Calculated properties

Al8CaPd4 (I4/mmm) by r²SCAN => field gradient Vzz (Ca) 0.86 ×10²¹ V/m², field gradient's asymmetry (Ca) 0.00, quadrupole coupling size (Ca) 0.845 MHz, highest NQR line (Ca) 0.181 MHz, field gradient Vzz (Pd) -5.39 ×10²¹ V/m², field gradient's asymmetry (Pd) 0.21
Co2Ni5Pd2 (C2/m) by r²SCAN => field gradient Vzz (Co) 3.34 ×10²¹ V/m², field gradient's asymmetry (Co) 0.03, quadrupole coupling size (Co) 33.9 MHz, highest NQR line (Co) 7.27 MHz, field gradient Vzz (Pd) -0.94 ×10²¹ V/m², field gradient's asymmetry (Pd) 0.57
Pa2BeB10 (Pbam) by r²SCAN => field gradient Vzz (Be) 0.11 ×10²¹ V/m², field gradient's asymmetry (Be) 0.09, quadrupole coupling size (Be) 0.141 MHz, highest NQR line (Be) 0.071 MHz
F7MnYb (P21) by r2SCAN+U => field gradient Vzz (Mn) -1.83 ×10²¹ V/m², field gradient's asymmetry (Mn) 0.56, quadrupole coupling size (Mn) 14.6 MHz, highest NQR line (Mn) 4.15 MHz
Br6Ga2HgLi2 (P-1) by r2SCAN+rVV10 => field gradient Vzz (Li) 0.06 ×10²¹ V/m², field gradient's asymmetry (Li) 0.69, quadrupole coupling size (Li) 0.058 MHz, highest NQR line (Li) 0.031 MHz, field gradient Vzz (Ga) -9.90 ×10²¹ V/m², field gradient's asymmetry (Ga) 0.45
mitscherlichite (K2CuCl4·2H2O) by r2SCAN+U => field gradient Vzz (H) 3.43 ×10²¹ V/m², field gradient's asymmetry (H) 0.15, quadrupole coupling size (H) 0.237 MHz, highest NQR line (H) 0.186 MHz
niobium ditelluride (NbTe2) (R3m) by r2SCAN+rVV10 => field gradient Vzz (Nb) -7.64 ×10²¹ V/m², field gradient's asymmetry (Nb) 0.00, quadrupole coupling size (Nb) 59.1 MHz, highest NQR line (Nb) 9.85 MHz
Gd3NbO4S3 (Pna21) by r²SCAN => field gradient Vzz (Nb) 13.9 ×10²¹ V/m², field gradient's asymmetry (Nb) 0.80, quadrupole coupling size (Nb) 107 MHz, highest NQR line (Nb) 16.9 MHz
CaCl9Cs3Mg2 (P-3m1) by r2SCAN+rVV10 => field gradient Vzz (Ca) -0.22 ×10²¹ V/m², field gradient's asymmetry (Ca) 0.00, quadrupole coupling size (Ca) 0.220 MHz, highest NQR line (Ca) 0.047 MHz, field gradient Vzz (Mg) 0.033 ×10²¹ V/m², field gradient's asymmetry (Mg) 0.00
Cl6Cs2LiU (Fm-3m) by r2SCAN+U => field gradient Vzz (Cs) 0.00 ×10²¹ V/m², field gradient Vzz (Li) 0.00 ×10²¹ V/m², field gradient Vzz (U) 0.00 ×10²¹ V/m², field gradient Vzz (Cl) 3.35 ×10²¹ V/m², field gradient's asymmetry (Cl) 0.00, quadrupole coupling size (Cl) 6.61 MHz
Ba3SrAg (P21/m) by r²SCAN => field gradient Vzz (Sr) -2.37 ×10²¹ V/m², field gradient's asymmetry (Sr) 0.97, quadrupole coupling size (Sr) 17.5 MHz, highest NQR line (Sr) 2.68 MHz, field gradient Vzz (Ag) 5.93 ×10²¹ V/m², field gradient's asymmetry (Ag) 0.40
Mo2O11V2 (R-3m) by r2SCAN+rVV10 => field gradient Vzz (V) 1.27 ×10²¹ V/m², field gradient's asymmetry (V) 0.00, quadrupole coupling size (V) 1.60 MHz, highest NQR line (V) 0.343 MHz, field gradient Vzz (Mo) -3.93 ×10²¹ V/m², field gradient's asymmetry (Mo) 0.00
ScPd8Sn2 (Immm) by r²SCAN => field gradient Vzz (Sc) -0.20 ×10²¹ V/m², field gradient's asymmetry (Sc) 0.95, quadrupole coupling size (Sc) 1.09 MHz, highest NQR line (Sc) 0.210 MHz, field gradient Vzz (Sn) 4.30 ×10²¹ V/m², field gradient's asymmetry (Sn) 0.99
Bi3In (C222) by r2SCAN+rVV10 => field gradient Vzz (In) 3.17 ×10²¹ V/m², field gradient's asymmetry (In) 0.64, quadrupole coupling size (In) 59.1 MHz, highest NQR line (In) 9.52 MHz
BaP4Rh2 (I4/mmm) by r²SCAN => field gradient Vzz (P) 6.14 ×10²¹ V/m², field gradient's asymmetry (P) 0.75
AuO3Sb (C2/m) by r²SCAN => field gradient Vzz (Sb) 8.34 ×10²¹ V/m², field gradient's asymmetry (Sb) 0.79, quadrupole coupling size (Sb) 110 MHz, highest NQR line (Sb) 30.0 MHz
Rb2LuScS4 (P-3m1) by r2SCAN+rVV10 => field gradient Vzz (Rb) -8.91 ×10²¹ V/m², field gradient's asymmetry (Rb) 0.00, quadrupole coupling size (Rb) 28.8 MHz, highest NQR line (Rb) 14.4 MHz, field gradient Vzz (Lu) 2.49 ×10²¹ V/m², field gradient's asymmetry (Lu) 0.00
Mg2Ga4Ge (I4/mmm) by r²SCAN => field gradient Vzz (Mg) -0.16 ×10²¹ V/m², field gradient's asymmetry (Mg) 0.72, quadrupole coupling size (Mg) 0.771 MHz, highest NQR line (Mg) 0.214 MHz, field gradient Vzz (Ga) 6.47 ×10²¹ V/m², field gradient's asymmetry (Ga) 0.59
LaPt2As2 (P4/nmm) by r²SCAN => field gradient Vzz (La) -3.02 ×10²¹ V/m², field gradient's asymmetry (La) 0.00, quadrupole coupling size (La) 15.0 MHz, highest NQR line (La) 3.22 MHz
NaO8Rh3Tl2 (R3m) by r²SCAN => field gradient Vzz (Na) -0.29 ×10²¹ V/m², field gradient's asymmetry (Na) 0.00, quadrupole coupling size (Na) 0.736 MHz, highest NQR line (Na) 0.368 MHz, field gradient Vzz (Rh) 5.58 ×10²¹ V/m², field gradient's asymmetry (Rh) 0.61
Fe2P2Ti (P-3m1) by r²SCAN => field gradient Vzz (P) 2.14 ×10²¹ V/m², field gradient's asymmetry (P) 0.04
ThFe5 (P6/mmm) by r²SCAN => field gradient Vzz (Th) -5.09 ×10²¹ V/m², field gradient's asymmetry (Th) 0.00, quadrupole coupling size (Th) 383 MHz, highest NQR line (Th) 115 MHz
Y2Pd2Sn (Immm) by r²SCAN => field gradient Vzz (Y) 3.54 ×10²¹ V/m², field gradient's asymmetry (Y) 0.02, field gradient Vzz (Pd) 17.5 ×10²¹ V/m², field gradient's asymmetry (Pd) 0.10, quadrupole coupling size (Pd) 279 MHz, highest NQR line (Pd) 83.5 MHz
AgErO8W2 (C2/m) by r²SCAN => field gradient Vzz (Ag) -7.96 ×10²¹ V/m², field gradient's asymmetry (Ag) 0.41
AsBaFrSe4 (P21/m) by r2SCAN+rVV10 => field gradient Vzz (As) 2.73 ×10²¹ V/m², field gradient's asymmetry (As) 0.45, quadrupole coupling size (As) 20.5 MHz, highest NQR line (As) 10.6 MHz
K3NaZn2Ge2 (Pm) by r²SCAN => field gradient Vzz (Na) 0.65 ×10²¹ V/m², field gradient's asymmetry (Na) 0.76, quadrupole coupling size (Na) 1.63 MHz, highest NQR line (Na) 0.891 MHz, field gradient Vzz (Zn) -13.9 ×10²¹ V/m², field gradient's asymmetry (Zn) 0.18
C4H8Cl4NOP (P21/c) by r2SCAN+rVV10 => field gradient Vzz (P) -6.94 ×10²¹ V/m², field gradient's asymmetry (P) 0.47, field gradient Vzz (O) 7.77 ×10²¹ V/m², field gradient's asymmetry (O) 0.01, quadrupole coupling size (O) 4.81 MHz, highest NQR line (O) 1.44 MHz
AmCuO8W2 (P-1) by r²SCAN => field gradient Vzz (Cu) 10.6 ×10²¹ V/m², field gradient's asymmetry (Cu) 0.54, quadrupole coupling size (Cu) 56.1 MHz, highest NQR line (Cu) 29.4 MHz
C14H8S2 (P21/c) by r2SCAN+rVV10 => field gradient Vzz (S) 18.5 ×10²¹ V/m², field gradient's asymmetry (S) 0.89, quadrupole coupling size (S) 31.0 MHz, highest NQR line (S) 17.5 MHz
calcium chromate (CaCrO4) (I41/amd) by r²SCAN => field gradient Vzz (Ca) 0.98 ×10²¹ V/m², field gradient's asymmetry (Ca) 0.00, quadrupole coupling size (Ca) 0.963 MHz, highest NQR line (Ca) 0.206 MHz, field gradient Vzz (Cr) -1.47 ×10²¹ V/m², field gradient's asymmetry (Cr) 0.00 [observed: quadrupole coupling = 0.96 MHz (for Ca, for ⁴³Ca, by solid-state nuclear magnetic resonance, on a powder)]
K2NiI4 (P-1) by r2SCAN+U+rVV10 => field gradient Vzz (Ni) 3.35 ×10²¹ V/m², field gradient's asymmetry (Ni) 0.30, quadrupole coupling size (Ni) 13.1 MHz, highest NQR line (Ni) 6.67 MHz
Ba4F10Rb (I4/mmm) by r²SCAN => field gradient Vzz (Rb) -3.36 ×10²¹ V/m², field gradient's asymmetry (Rb) 0.43, quadrupole coupling size (Rb) 10.8 MHz, highest NQR line (Rb) 5.58 MHz